Simulation summary

## tetragonal AuZn2Pb (P4/mmm)
PET-OMAD-S (machine-learned potential) results
cell volume per atom: 19.1 Å3/atom

## Ca3Ga2O6 (I4/mmm), -2% uniaxial strain along [100]
DFT-PBEsol results
cell volume per atom: 12.2 Å3/atom

## orthorhombic elemental selenium (Se) (Cmme), under 4.5 GPa
HSE06+D3(BJ) results
remark: doubtful: the cell's symmetry or starting geometry may have kept it from a lower structure
cell volume per atom: 20.6 Å3/atom
expt.: Se (P21/c) at ambient pressure: volume = 30.28 Å³/atom (diffraction)

## hexagonal Zr2NiSbP (P63/mmc)
vdW-DF3-opt2 results
cell volume per atom: 18.3 Å3/atom

## tetragonal RbZn4As3 (P4/mmm)
DFT-PBEsol results
cell volume per atom: 21.8 Å3/atom
expt.: volume = 22.52 Å³/atom (200 K, diffraction)

## LaNi3PtGa6 (Amm2)
SevenNet-0 (machine-learned potential) results
cell volume per atom: 16.0 Å3/atom

## tetragonal ScMnPt2 (P4/mmm)
MS1 results
cell volume per atom: 15.7 Å3/atom

## tetragonal Ru3RhNiAl5 (P4mm)
SevenNet-l3i5 (machine-learned potential) results
cell volume per atom: 13.4 Å3/atom

## rhombohedral MnRu2Ga (R-3m)
DFT-PBEsol results
cell volume per atom: 12.9 Å3/atom

## trigonal Cr4ZrSe8 (P-3m1), +0.75% (0001) biaxial strain
DFT-PBEsol results
cell volume per atom: 19.6 Å3/atom

## Ru2NiAl (P4/mmm)
PET-OMat-S (machine-learned potential) results
cell volume per atom: 12.9 Å3/atom

## rhombohedral Pb5SnZnSe7 (R3m), under 1.5 GPa
DFT-PBEsol results
cell volume per atom: 25.9 Å3/atom

## tetragonal Ga4NPAs2 (P-4m2)
GFN1-xTB (tight binding) results
cell volume per atom: 20.4 Å3/atom

## cubic KLi3Ta4O12 (Im-3)
DFT-r2SCAN results
cell volume per atom: 11.0 Å3/atom

## orthorhombic Ta6CrOsRu4 (Immm), under 6 GPa
PET-OMAD-S (machine-learned potential) results
cell volume per atom: 15.0 Å3/atom

## monoclinic Zr2TiWSi4 (Pm)
DFT-r2SCAN results
cell volume per atom: 15.9 Å3/atom

## Zr3NbMn4 (Pmmm)
MACE-MPA-0 (machine-learned potential) results
cell volume per atom: 16.0 Å3/atom

## Si6C5Sn (P3m1), at 0.5 GPa
rev-vdW-DF2 results
cell volume per atom: 12.9 Å3/atom

## monoclinic Cs4MgCdPb2 (C2/m)
DFT-r2SCAN results
cell volume per atom: 48.4 Å3/atom

## orthorhombic Cu3Mo13 (Amm2)
PET-MAD-S 1.6 (machine-learned potential) results
cell volume per atom: 15.0 Å3/atom

## monoclinic Y6As2Sb3Bi (C2/m), -0.5% (001) biaxial strain
DFT-PBEsol results
cell volume per atom: 27.1 Å3/atom

## tetragonal WPd3Cu2 (P4/mmm)
DFT-PBEsol results
cell volume per atom: 13.6 Å3/atom

## Sr2Pd2Ag (Immm)
HISS results
cell volume per atom: 25.1 Å3/atom

## cubic triiron aluminide (Fe3Al) (Fm-3m), -1% (111) biaxial strain
SCAN+rVV10 results
remark: doubtful
cell volume per atom: 11.7 Å3/atom

## tetragonal Ir8Cu (I4/mmm)
PET-OMat-S (machine-learned potential) results
cell volume per atom: 14.3 Å3/atom

## monoclinic ZrTi2GeO8 (Cm)
MACE-MPA-0+D3(BJ) (machine-learned potential) results
cell volume per atom: 12.1 Å3/atom

## Zr3Ti3Sn2 (P-6m2)
r2SCAN-L results
cell volume per atom: 20.3 Å3/atom

## trigonal HgSiSe (P3m1), under 1 GPa
rMS-RPBEl results
cell volume per atom: 22.3 Å3/atom

## trigonal cadmium hexafluorozirconate (CdZrF6) (P-31c), -1% (0001) biaxial strain
DFT-r2SCAN results
cell volume per atom: 15.6 Å3/atom

## CdHgSe2 (I-42d)
DFT-r2SCAN results
cell volume per atom: 29.3 Å3/atom

## tetragonal NbVN (P4/nmm)
DFT-PBEsol results
cell volume per atom: 11.4 Å3/atom

## OsN3O3Br (P63mc)
HSE06+D3 results
cell volume per atom: 19.7 Å3/atom